Calculated properties

Q: What does HSE06@PBE give for Na2CO3 (C2/m) (+3% uniaxial strain along [001])?
A: The calculated lowest direct band-gap energy E_dir is 5.816 eV.

Q: What does HSE06 give for O5SnW (I4mm, no. 107)?
A: The calculated band gap Eg is 3.6 eV.

Task: estimate the PET-OMAD-S (machine-learned potential) result for zinc-blende CSn.
Answer: B0 128 GPa

Q: What does PBEsol give for TiS2 (P42/nmc) (at 8 GPa) (remark: without LO-TO splitting)?
A: The ω_max(Γ) is 418 1/cm.

Experiment gives unstrained TeZn (cubic, F-43m) a static permittivity of 10.4 (300 K).
Task: estimate the PBE result for zinc-blende TeZn (under biaxial strain of +1.5% in the (001) plane) (remark: doubtful).
Answer: static dielectric constant κ 12

Task: estimate the PBE result for O3PbZr (Amm2, no. 38) (under biaxial strain of +1.2% in the (001) plane).
Answer: maximum first-shell Zr–neighbour separation r_max 2.240 Å and ε⊥ (normal to the (001) plane) -1.077 %

Q: What does PBE+U give for Cr4LiMn3O12 (Im-3, no. 204)?
A: The net magnetic moment μ is 1.1 μB/atom.

Task: estimate the PBE+D3 result for ordered Ga0.875Al0.125P (P-4m2, no. 115) (cell parameters taken from Ga7AlAs8).
Answer: calculated band gap Eg 1.0 eV

Q: What does rev-vdW-DF2 give for Mo2SeTe3 (P3m1)?
A: The unit cell dimension a is 3.479 Å, the c lattice constant is 13.89 Å, the density is 7.453 g cm⁻³, the mean nearest-neighbour distance is 2.669 Å, the minimum distance from Te to its nearest neighbors is 2.718 Å and the maximum first-shell Te–neighbour separation r_max is 2.730 Å.

Experiment gives CoSi2 (Fm-3m) a volume of 12.87 Å³/atom (diffraction).
Q: What does vdW-DF-cx give for fluorite-type CoSi2 (Fm-3m, no. 225)?
A: The volume is 13 Å3/atom.

Task: estimate the PET-OMat-S (machine-learned potential) result for MnP-type PdSi (Pnma) (-0.75% biaxial strain in the (001) plane).
Answer: strain-induced change in total energy 1.023 meV per atom and average in-plane normal stress (+ tensile, − compressive) -1.335 GPa

Task: estimate the optB88-vdW result for YSc3Sb4 (R-3m) (remark: doubtful: it includes the strain energy of another functional's geometry).
Answer: E_f -1.1 eV per atom

Q: What does revTPSS give for BC3CoSc3 (Cm, no. 8) (remark: doubtful: it includes the strain energy of another functional's geometry)?
A: The E_f is -0.5 eV per atom.

Task: estimate the SevenNet-l3i5 (machine-learned potential) result for Ba2O6PbTi (P4/mmm, no. 123).
Answer: volume 15 Å3/atom

As measured, InSb (F-43m) has a volume of 33.85 Å³/atom (diffraction).
Task: estimate the PBE result for InSb (Pmmn, no. 59).
Answer: volume 29 Å3/atom

Task: estimate the LDA result for AlBGaN3 (P3m1, no. 156).
Answer: calculated band gap Eg 2.9 eV

Q: What does HSE06+D3(BJ) give for an ultrathin sheet of ordered Sn0.5Ge0.5Se2?
A: The ionization energy is 6.3 eV.

Q: What does PET-MAD-S 1.6 (machine-learned potential) give for C4GePb5 (R3m, no. 160)?
A: The B0 is 68 GPa.

Q: What does HSE06 give for AsO3Sn (Fm-3m, no. 225)?
A: The calculated lowest direct band-gap energy E_dir is 1.905 eV.

Q: What does PBE give for InSc3AlN5 (R3m)?
A: The density is 5.127 g cm⁻³, the mean nearest-neighbour distance is 2.220 Å, the unit cell dimension a is 3.178 Å, the c lattice constant is 38.51 Å and the ⟨d⟩ from the In site to its 6 NNs is 2.311 Å.

Task: estimate the PET-OMat-S (machine-learned potential) result for an ultrathin sheet of Se4SnZr (biaxial in-plane strain ε = +2%).
Answer: strain-induced change in total energy 6.773 meV per atom and mean normal membrane stress (tension positive) 1.205 N/m

Task: estimate the PBEsol result for H2V (Fm-3m, no. 225) (cell parameters taken from TiH2) (remark: without LO-TO splitting).
Answer: ω_max(Γ) 1187 1/cm

Experiment gives unstrained BN (hexagonal, AA' stacking, P63/mmc) a highest zone-centre phonon of 1367 cm⁻¹ (infrared spectroscopy).
Task: estimate the vdW-DF result for BN (P-6m2) (+4.5% biaxial strain in the (0001) plane) (remark: without LO-TO splitting).
Answer: ω_max(Γ) 1117 1/cm

Q: What does PBE give for TlInSeTe (Ima2)?
A: The hole eff. mass (directional harmonic avg.) is 0.334 mₑ.

Task: estimate the PBEsol result for Te3Ti2 (P-31c, no. 163) (uniaxial [0001] strain of +1.6%, laterally clamped).
Answer: N(E) within ~0.4 eV of EF 0.742 states/eV per atom, strain-induced change in total energy 1.275 meV per atom and stress along the uniaxial loading direction (positive for tension) 1.515 GPa

Task: estimate the WC result for CdO2Pb (P4mm, no. 99) (at 4.5 gigapascals).
Answer: calculated band gap Eg 1.1 eV

When HfO2 (P21/c) is measured, the shear modulus is 109.2 GPa (powder, sonic resonance at room temperature). When HfO2 (phase not stated) is measured, the Young's modulus is 220 GPa.
Task: estimate the PBEsol result for t-HfO2.
Answer: VRH shear modulus G 77.95 GPa, polycrystalline Young's modulus (Hill) 207.8 GPa, elastic stiffness constant C11 402.3 GPa, elastic stiffness constant C12 244.9 GPa and elastic stiffness constant C13 70.80 GPa

In the lab, unstrained NaSb (P21/c) shows a volume of 29.80 Å³/atom (diffraction).
Q: What does PBEsol give for NaSb (P21/c, no. 14) (under biaxial strain of -0.8% in the (100) plane)?
A: The volume is 29 Å3/atom.

Task: estimate the PBE+U result for Eu2Ir3Al9 (Cmcm).
Answer: net magnetic moment μ 0.0 μB/atom

Q: What does LDA give for MoN6W5 (P-6m2, no. 187) (at 10 gigapascals)?
A: The volume is 10 Å3/atom.

Q: What does GW (G₀W₀@PBE) give for GaAl3N2P2 (Pm)?
A: The calculated lowest direct band-gap energy E_dir is 1.758 eV.

Task: estimate the PBEsol+SOC result for As2W (P63/mmc, no. 194).
Answer: volume 19 Å3/atom